crystal, symmetry, system, theory, remark, formation energy from the elements [eV per atom], expt.
GaAlN2, Cm, ordered Cm structure with 50% unlike-atom pairs, PET-OMAD-S+D3(BJ) (machine-learned potential), -, -1.12, -
CdCoTe2, Cm, -, PET-OMat-S (machine-learned potential), doubtful, -0.06, -
K3Cl2Br, P-6m2, -, MACE-MPA-0 (machine-learned potential), -, -1.96, -
Rh2InGe3, Fmm2, -, PET-MAD-S 1.6 (machine-learned potential), -, -0.26, -
Fe6Co, C2/m, -, PBE, -, -0.01, -
rock-salt stannous sulfide, Fm-3m, -, PBEsol, -, -0.46, SnS (Pnma): formation enthalpy = -100 kJ/mol (298 K)
CaZn5O6, P3m1, -, PBEsol, -, -1.66, -
HfTaC2, P2/m, -, LDA, -, -0.94, -
AgCuBr2, R-3m, -, PBE, doubtful: it includes the strain energy of another functional's geometry, -0.24, -
In2B2AsSb3, Pmm2, -, PBEsol, -, 0.37, -
ScAlN2, I41/amd, -, RPBE, -, -1.48, -
magnesium hafnate, I4/mcm, -, PBEsol, -, -2.95, -
HfNbC2, Fd-3m, -, LDA, doubtful: it includes the strain energy of another functional's geometry, -0.84, -
CdBe2Ge2, P4/nmm, -, PET-MAD-S 1.6 (machine-learned potential), -, 0.31, -
HoTiFe11, Imm2, -, PBE, -, -0.08, -
NaTaSO2, P4/mmm, -, MACE-MPA-0+D3(BJ) (machine-learned potential), -, -2.19, -
W3Mo2N5, P-6m2, -, LDA, doubtful: it includes the strain energy of another functional's geometry, -0.85, -
SnGe, P63mc, -, PBEsol, -, 0.04, -
Rb2SnBrClI4, I4mm, -, r2SCAN+D3(BJ), -, -1.41, -
cupric selenide, P4/nmm, -, PBE+D3(BJ), -, -0.03, "CuSe (P63/mmc): formation enthalpy = -39.6 kJ/mol (at 298 K, by calorimetry)"
zirconium(IV) silicate, Cmmm, -, LDA, -, -3.20, "ZrSiO4 (I41/amd): formation enthalpy = -3.496 eV/atom (298 K, NIST-JANAF thermochemical tables)"
Ba3HfZr2O9, P4/mmm, -, LAK, doubtful: it includes the strain energy of another functional's geometry, -3.70, -
Ga4Ge, R-3m, -, LDA, -, 0.13, -
PdCo5, P-6m2, -, PBE, -, 0.06, -
PbSiI6, C2, -, LDA, doubtful: it includes the strain energy of another functional's geometry, -0.68, -
GeTi2O6, C222, -, SevenNet-l3i5 (machine-learned potential), -, -2.55, -
Tl2NiSnTe4, I-42m, -, revPBE, doubtful: it includes the strain energy of another functional's geometry, -0.07, -
Ti3Si5C8, P-4, -, rSCAN, -, -0.22, -
zinc-blende germanium carbide, F-43m, -, r²SCAN, -, 0.31, -
Pb3HfNb2O9, Cmmm, -, PBE, -, -2.19, -
TaMoPt2, Pmm2, -, MACE-MPA-0 (machine-learned potential), -, -0.48, -
NbCoNiSi2, I-4m2, -, PET-OMat-S (machine-learned potential), -, -0.56, -